DFT results

According to PBE+D3(BJ), Sn4Si3Ge5 (space group Cm, #8) has a ΔHf of 0.10 eV atom⁻¹. At the optB88-vdW level, GeSb2Te4 (space group R3m, #160) shows a volume of 33.2 A^3/atom. At the PBE+D3 level, PbSnI6 (space group R3, #146) shows a harmonic average of the effective mass of holes over crystal directions of 1.086 mₑ, a modulus of rigidity (Hill average) of 5.16 GPa, a Young's modulus (Voigt–Reuss–Hill average) of 13.44 GPa, a C11 of 19.25 GPa and a C12 of 7.55 GPa. At the LDA level, rock-salt TiC(001) (film thickness 6.4 Å) (remark: doubtful: it includes the strain energy of another functional's geometry) shows a γ_surf of 2.13 J/m2. In the lab, TiC (Fm-3m) shows a mean surface energy of 1.19 J/m² (polycrystal). According to PBE+rVV10L, the (001) surface of CrB-type SrSi (space group Cmcm) (16.2 Å film) has a DOS within ~0.2 eV of EF of 0.288 states/eV per atom. According to LDA, P substituting for Se in WTaS3Se (space group P3m1) (1 in 4) (remark: doubtful) has a DOS within ~0.4 eV of EF of 0.471 states/eV per atom. At the r2SCAN level, the (100) surface of HfZr5Au2Ag (space group Fmm2) (4.6 Å film) shows a γ_surf of 1.77 J/m2. At the r2SCAN level, a Ti atom occupying a Hf lattice site in HfNb3C4 (space group R-3m, #166) (1 out of 4) shows a lattice constant a of 3.180 Å, a unit-cell parameter c of 31.21 Å, a mean dopant–neighbour distance over the 6 closest atoms of 2.239 Å and a change in average atomic volume of -1.054 %. According to MS2, a sheet of WMoSTe3 (space group Pmc21) (1 layer) has a computed minimum direct energy gap of 1.166 eV. According to PBE+D3(BJ), Bi3SbTe6 (space group Cm, #8) has a lattice constant a of 20.18 Å, a unit-cell edge length b of 4.354 Å, a unit-cell parameter c of 7.549 Å, a ρ of 7.639 g/cm^3, an average nearest-neighbour interatomic distance of 3.068 Å and a conventional unit-cell parameter β of 97.12 °. According to r2SCAN, a Si atom occupying a Ga lattice site (site 1 of 2) in In3Ga2AlP6 (space group P3m1, #156) (1 out of 6) has a lattice constant a of 4.017 Å, a unit-cell parameter c of 19.67 Å, a mean dopant–neighbour distance over the 4 closest atoms of 2.315 Å and a change in average atomic volume of -0.235 %. According to LDA, ordered InP0.5Sb0.5 (space group P3m1, #156) (+0.5% biaxial strain in the (0001) plane) has a lattice constant a of 4.351 Å and a unit-cell parameter c of 7.138 Å. According to PBEsol, LiAg2Ga(110) (space group Fm-3m, #225) (film thickness 6.8 Å) (remark: doubtful: it includes the strain energy of another functional's geometry) has a γ_surf of 0.97 J/m2. According to PBEsol, the (110) surface of rutile TiO2 (space group P42/mnm) (6.5 Å film) has an E_vac − E_VBM of 7.54 eV. Experiment gives it an ionisation energy of 8.2 eV ((110) face). At the PBE level, MoGaSi(0001) (space group P3212, #153) (film thickness 8.8 Å) shows a vacuum work function of 4.08 eV. According to PET-OMat-S (machine-learned potential), Mn2AuAl(110) (space group Pmmm, #47) (film thickness 9.0 Å) has a γ_surf of 1.23 J/m2. At the PBE level, B1 MgO(110) (film thickness 15.0 Å) shows an average nearest-neighbour interatomic distance of 2.079 Å, an extent of the slab's atomic coordinates along the surface normal of 13.44 Å and a shortest interatomic distance of 2.020 Å. At the PBEsol level, ordered In0.4Ga0.2Al0.4P (space group Cm, #8) shows a lattice constant a of 13.19 Å, a unit-cell edge length b of 3.973 Å and a unit-cell parameter c of 9.729 Å. At the PBEsol level, ordered Ba0.5Sr0.5ZrO3 (space group I-42m, #121) shows a ΔHf of -3.39 eV atom⁻¹. According to MS2, Hf4C3N (space group Pm-3m) has a DOS within ~0.4 eV of EF of 0.166 states/eV per atom. At the LDA level, a Cl atom occupying an O lattice site in normal spinel Mg2TiO4 (with 12.5% chlorine) shows a total magnetic moment per cell of 1 Bohr magnetons and a maximum site-projected spin moment of 0.439 Bohr magnetons. At the PBE level, LiFeF4 (space group Cmmm, #65) (remark: not the ground state) shows a net magnetic moment μ of 0.83 Bohr magnetons per atom. According to LDA, the (110) surface of MnNiAl2 (space group P4/mmm) (7.8 Å film) has a DOS within ~0.2 eV of EF of 0.575 states/eV per atom, a spin polarisation near the Fermi level of -18.75 % and a maximum site-projected spin moment of 2.489 Bohr magnetons. At the PBEsol level, CaMg2Sb2(0001) (space group P-3m1, #164) (film thickness 7.5 Å) shows an E_vac − E_VBM of 4.02 eV. According to r2SCAN, a neutral Te vacancy in In2TeSe (space group P4/mmm) (32-atom cell, from the pure elements) (remark: doubtful: it includes the strain energy of another functional's geometry) has a defect formation enthalpy ΔHf of 1.16 eV. According to MACE-MPA-0 (machine-learned potential), ordered YSc2Al0.5In0.5N4 (space group Fmmm, #69) has a compression modulus of 182 GPa. At the PBEsol level, a H atom occupying a N lattice site in ordered Ta0.5Nb0.5N (space group P-6, #174) (1 out of 18) shows a lattice constant a of 5.168 Å, a unit-cell parameter c of 5.811 Å, a mean dopant–neighbour distance over the 5 closest atoms of 2.125 Å and a change in average atomic volume of -0.295 %. According to r2SCAN, ordered Ba1.5Sr0.5S3 (space group Imm2, #44) has a ΔHf of -1.92 eV atom⁻¹. According to PBEsol, Li4GeSiS6 (space group Cm) has a harmonic average of the effective mass of holes over crystal directions of 1.821 mₑ. According to HSEsol, the (11-20) surface of RbPb2AsBr2 (space group P-6m2) (8.6 Å film) has a computed minimum direct energy gap of 1.323 eV. According to BLYP, ordered Si2.5Sn0.25Ge0.25C2 (space group P1, #1) (remark: doubtful: it includes the strain energy of another functional's geometry) has a ΔHf of 0.27 eV atom⁻¹. At the r2SCAN level, a 2D form of SnPb3S2Se2 (remark: doubtful: it includes the strain energy of another functional's geometry) shows an enthalpy of mixing from the two-dimensional end members Sn2SSe and Pb2SSe of the same structure type of -0.111 meV atom⁻¹.